Crystal  Space group  Case  Theory  Remark  Result  measured
rock-salt HgTe  Fm-3m  -  PET-OMAD-S (machine-learned potential)  -  V/N 27.0 Å³ per atom  HgTe (F-43m): volume 33.50 Å³/atom (diffraction)
ZnBa₂H₆  No. 139  -  PET-MAD-S 1.6 (machine-learned potential)  -  C44 37.53 GPa; ν_VRH 0.181; polycrystalline longitudinal elastic wave velocity vl 4.050 km s⁻¹; transverse sound velocity vt of the polycrystalline aggregate 2.528 km s⁻¹; elastic Debye temperature θD 347.8 K  -
SnGe  P3m1  -  PBEsol  -  V/N 28.7 Å³ per atom  -
PtZrSi  No. 62  +3% biaxial strain parallel to (001)  r2SCAN+D3(BJ)  without LO-TO splitting  maximum zone-center phonon frequency (no LO-TO splitting) 378 cm⁻¹  -
Hf3Si5C4Ge4  P3m1  at 5 GPa  optB88-vdW  -  electronic DOS in a window of about ±0.4 eV centered on the Fermi energy 0.215 states/eV per atom  -
InAl₃N₄  No. 38  Imm2 atomic arrangement  PBE  -  V/N 11.9 Å³ per atom  -
germanium monosulfide  -  two-dimensional crystal  LDA  doubtful: it relaxed to a cell whose proportions differ from the given one's by over 8%  valence band maximum below the vacuum level 4.61 eV  -
MoWO₆  No. 38  -  vdW-DF-cx  -  V/N 12.5 Å³ per atom  -
Ga₃InSe₃S  No. 156  -  PET-OMat-S+D3(BJ) (machine-learned potential)  without LO-TO splitting  maximum zone-center phonon frequency (no LO-TO splitting) 310 cm⁻¹  -
In₄Te₂SeS  No. 156  -1.5% biaxial strain parallel to (0001)  r²SCAN  -  orientationally averaged effective hole mass (harmonic average) 0.222 m₀  -
Ga4P2AsSb  Amm2  -  r²SCAN  -  E_form -0.38 eV atom⁻¹  -
AlGaSb₂  No. 160  -  PBEsol  -  C44 25.92 GPa; ν_VRH 0.254; empirical-model Hv 4.416 GPa; polycrystalline longitudinal elastic wave velocity vl 4.325 km s⁻¹; transverse sound velocity vt of the polycrystalline aggregate 2.484 km s⁻¹; elastic Debye temperature θD 264.9 K  Al0.5Ga0.5Sb (alloy, F-43m): Knoop hardness 335 kgf/mm² (polycrystal)